PBE+D3(BJ) predicts that 3R-InSe (+2% uniaxial strain along [11-20], other dimensions held) has a mean NN distance of 2.667 Å, a minimum distance from In to its nearest neighbors of 2.666 Å and a distance from In to its farthest first-shell neighbor of 2.801 Å.
DFT-LDA predicts that ε-MoO3 (remark: doubtful: it includes the strain energy of another functional's geometry) has a ΔE_f of -2.18 eV/atom. Experiment gives MoO3 (MoO3 type, Pnma) a formation enthalpy of -745.6 kJ/mol (298 K).
DFT-LDA predicts that Co2Si (space group Fm-3m) (spins ferromagnetic) (remark: doubtful) has a density of electronic states g(E) within roughly 0.4 eV on either side of the Fermi level of 1.279 states/eV per atom and a spin polarization near the Fermi level of -22.17 %.
DFT (PBE) predicts that ilmenite-type ZnGeO3 (-1% biaxial strain in the (10-10) plane) has a strain energy per atom of 2.000 meV/atom and a half-trace of the in-plane stress tensor (compression negative) of -2.919 GPa.
DFT-LDA predicts that In2ScAlN4 (space group Cm) (remark: doubtful: it includes the strain energy of another functional's geometry) has a ΔE_f of -1.11 eV/atom.
DFT (PBE) gives VSiC2 (space group P63mc) a density of electronic states g(E) within roughly 0.2 eV on either side of the Fermi level of 0.559 states/eV per atom.
DFT-LDA gives Cd2Mn3O8 (space group C2/m) a magnetization M of 0.69 μ_B/atom.
DFT (PBE) predicts that hexagonal WO3 (space group P6/mmm) has a V/N of 15.3 Å³ per atom. Measurements on WO3 (P6/mmm) find a volume of 14.99 Å³/atom (diffraction).
PBE+SOC predicts that NaH (space group Fm-3m) has a calculated minimum direct energy gap of 4.643 eV.
PBE+U predicts that Mg2VO4 (space group Fd-3m) (spins ferromagnetic) has a calculated E_gap of 0.00 eV.
HSE03 gives Ruddlesden-Popper Sr2TiO4 a calculated E_gap of 3.17 eV. In experiments on Sr2TiO4 (I4/mmm), the optical gap is 3.46 eV (from a Tauc plot for an indirect gap, at an unstated temperature, by diffuse reflectance, on a powder).
PBE+D3 predicts that Li2GaAlO4 (space group C2/m) (+1% biaxial strain in the (001) plane) has a calculated E_gap of 4.55 eV.